## ordered Sn0.5Si0.5O2 (P2), +1% (001) biaxial strain
DFT (PBE) results
strain energy per atom: 0.523 meV per atom
average in-plane stress (tensile positive): 0.572 GPa

## silver indium telluride (R3m)
rev-vdW-DF2 results
computed band gap: 0.00 eV
measured: AgInTe2 (I-42d): band gap 0.96 eV

## W6BaO18 (P6mm), -1.5% (0001) biaxial strain
DFT (PBEsol) results
electronic density of states near the Fermi level (within about 0.4 eV): 0.151 states/eV per atom
average in-plane stress (tensile positive): -7.087 GPa

## LuF3 (Pm-3m)
AM05 results
average volume per atom: 19.6 Å³/atom

## Mg3SbBi (P3m1), +0.8% biaxial strain in the (0001) plane
DFT (PBEsol) results
average volume per atom: 26.9 Å³/atom

## TiSiO4 (Cmmm), +3% biaxial strain in the (001) plane, other dimensions held
rigid-ion Morse (force field) results
strain energy per atom: 27.10 meV per atom
average in-plane stress (tensile positive): 13.92 GPa

## GaNbC2 (P63mc)
DFT (PBE) results
lowest zone-center optical phonon frequency (negative if imaginary): 71.71 1/cm

## Zn2CdTe3 (Cm), ordered, space group Cm, 39% unlike pairs
PET-OMat-S (machine-learned potential) results
average volume per atom: 31.7 Å³/atom

## Sn2BiLiO6 (P4/mmm)
mBJ results
remark: doubtful
directionally averaged hole effective mass (harmonic mean): 2.041 m0

## BiIn2Ni2 (P3m1)
PET-OMat-S (machine-learned potential) results
average volume per atom: 19.9 Å³/atom

## cubic SrHfO3 (Pm-3m)
r2SCAN0 results
computed minimum direct band gap: 6.829 eV
measured: SrHfO3 (Pnma): band gap 6.1 eV (film, spectroscopic ellipsometry)

## hexagonal boron nitride, uniaxial [1-100] strain of +3%
rev-vdW-DF2 results
average volume per atom: 9.2 Å³/atom
measured: unstrained BN (P63/mmc): volume 9.04 Å³/atom (diffraction)

## Na2PtC2 (P-3m1)
r2SCAN meta-GGA results
average volume per atom: 18.1 Å³/atom

## HfVTiO6 (P3m1), at 5 GPa
CHGNet 0.3.0 (machine-learned potential) results
average volume per atom: 9.7 Å³/atom

## Ge2SiC (P-4m2), -1% (001) biaxial strain
PET-MAD-S 1.6 (machine-learned potential) results
average volume per atom: 16.2 Å³/atom

## Ru3Ir5 (Amm2), +2.4% biaxial strain in the (001) plane
PET-OMat-S (machine-learned potential) results
average volume per atom: 14.7 Å³/atom